Calculated properties

Crystal	Symmetry	Case	Functional	Remark	Result	experimental value
Ge3SiC4	Cm	-	MS2	-	computed widest gap near the Fermi level 0.275 eV; computed gap between filled and empty levels 0.275 eV	-
RaS2	C2/c	-	DFT-HSE06	-	computed widest gap near the Fermi level 2.869 eV; computed gap between filled and empty levels 2.869 eV	-
Zn2Cd4S5Se	P1	-	optB88-vdW	-	computed band gap 1.07 eV	-
Li7VN4	P42/nmc	neutral N-on-Li antisite (next to 4 Li, 4 N and 2 V), 48-atom cell	M08-SO	doubtful	computed widest gap near the Fermi level 4.855 eV	-
B2 VRu	-	As_V defect, substitution level 1/16	DFT-PBEsol	-	substitution energy -0.45 eV	-
NiAu7	Fm-3m	V_Ni^0 defect, nickel-rich, 32 atoms/cell	MACE-MPA-0 (machine-learned potential)	-	defect formation energy 0.12 eV	-
(110) anatase hafnia surface	-	slab thickness = 7.0 Å	HSE06@PBE	-	ionization energy 7.14 eV	-
(0001) Co3Pd surface	P6_3/mmc	slab thickness = 8.2 Å	DFT-PBEsol	-	density of states within about 0.2 eV of the Fermi level 0.743 states/eV per atom; largest spin moment on one atom 1.844 μB	-
Mg2LaPt2	I4/mmm	(100) surface, 10.2 Å film	N12	-	work function 3.23 eV	-
AcFePb2O6	R3	Ge_Pb defect (site 2 of 2), substitution level 1/6	DFT-PBEsol	-	net spin moment of the cell 14.94 μB; largest spin moment on one atom 3.889 μB	-
AlBNP	R3m	V_P^0 defect, calculated in a cell of 64 atoms	r2SCAN+D3(BJ)	-	mean outward shift of the defect site's first shell of neighbours 0.142 Å; largest shift of a host atom 0.144 Å	-
HfZrAsP	R3m	-	DFT-r2SCAN	-	density of states within about 0.2 eV of the Fermi level 0.138 states/eV per atom	-
(100) BaIrCu surface	C2/m	slab thickness = 21.2 Å	r2SCAN+SOC	doubtful: it includes the strain energy of another functional's geometry	surface energy 0.60 J/m2	-
NaAuC2	P4/mmm	-	DFT-HSE06	-	shear modulus (Hill average) 24.09 GPa; Young's modulus (Hill average) 61.81 GPa; elastic constant C11 39.19 GPa; elastic constant C12 10.92 GPa; elastic constant C13 3.46 GPa; elastic constant C33 522.8 GPa	-
beta′-Mg9Si5	-	Sn_Mg defect (4-fold site), substitution level 1/18	DFT-PBEsol	-	density of states within about 0.4 eV of the Fermi level 0.231 states/eV per atom	-
TiSnPt2S8	P3m1	neutral Sn interstitial, 36-atom cell	r2SCAN+rVV10	doubtful: the moment doesn't fit the electron count, so bands are partly filled on this k-mesh	net spin moment of the cell 1.625 μB; largest spin moment on one atom 0.457 μB	-
(100) AgAl surface	P4/mmm	slab thickness = 12.8 Å	HISS	-	work function 4.12 eV	-
Pb4MgSe5	I4	-	DFT-r2SCAN	-	volume 28.0 Å³/atom	-
(010) WMo2Ge6 surface	Immm	slab thickness = 16.4 Å	DFT-HSE06	-	computed band gap 0.00 eV	-
GeSi7	Pmn21	neutral Si-on-Ge antisite, 32-atom cell	B1WC	-	computed widest gap near the Fermi level 1.253 eV; computed gap between filled and empty levels 1.253 eV	-
HfTi5Nb2N8	I4/mmm	N_i^0 defect, calculated in a cell of 32 atoms	DFT-PBEsol	-	density of states within about 0.4 eV of the Fermi level 0.394 states/eV per atom	-
In5P3As2	R-3m	-	r2SCAN+D4	-	computed band gap 0.00 eV	In5P3As2 (alloy, F-43m): band gap = 0.93 eV (film, 4 K, photoluminescence)
PdNiGe	P4/nmm	Mg_Pd defect, substitution level 1/8	DFT (LDA)	-	density of states within about 0.4 eV of the Fermi level 0.386 states/eV per atom	-
delta-molybdenum mononitride	P6_3mc	Cr_Mo defect (site 1 of 2), substitution level 1/16	WC	-	density of states within about 0.4 eV of the Fermi level 0.409 states/eV per atom	-
Hf4CuGaC2	P-6m2	Zn_Cu defect, substitution level 1/4	MS0	-	density of states within about 0.4 eV of the Fermi level 0.470 states/eV per atom	-
TiRhCu4	F-43m	Sc substituting for Ti, 1 in 4	DFT-r2SCAN	-	density of states within about 0.4 eV of the Fermi level 0.626 states/eV per atom	-
VS2N3Br2	P-1	neutral Br vacancy (1-fold site), 32-atom cell	TASK	-	net spin moment of the cell 1 μB; largest spin moment on one atom 1.376 μB	-
(001) Pd2Cu surface	I4/mmm	slab thickness = 11.0 Å	HISS	doubtful	density of states within about 0.2 eV of the Fermi level 0.361 states/eV per atom	-
(100) Sc4SiPS2 surface	I-4m2	slab thickness = 10.5 Å	HISS	-	work function 3.46 eV	-
Cd3Zn2HgO6	C2/m	-	DFT (LDA)	doubtful: it includes the strain energy of another functional's geometry	energy of mixing from CdHgO2 and CdZnO2 in the R-3m structure 50.79 meV/atom	-
GdIr2Si2	I4/mmm	(100) surface, 8.1 Å film	SevenNet-0 (machine-learned potential)	not the ground state	surface energy 1.47 J/m2	-
CuAu-type copper indium sulfide	-	Mo_In defect, substitution level 1/8	r2SCAN+D3(BJ)-ATM	-	computed gap between filled and empty levels 0.148 eV	-